| formula | symmetry | system | method | remark | result | observed |
|---|---|---|---|---|---|---|
| RuAl | Pm-3m | under a constant hydrostatic pressure of 8 GPa | r2SCAN | - | lattice parameter a 2.948 Å | RuAl (Pm-3m) at ambient pressure: a = 2.992 Å (diffraction) |
| free-standing (110) slab of monoclinic (P21/c) HfO2 with 8 cation layers | - | 2×1 cell, bare | r2SCAN+rVV10 | not checked against measurements; the k-mesh can miss a band edge | ionization energy averaged over both surfaces 6.09 eV; electron affinity E_vac − E_C (avg. of both sides) 1.78 eV; calculated energy gap (counting any surface states) 4.31 eV | - |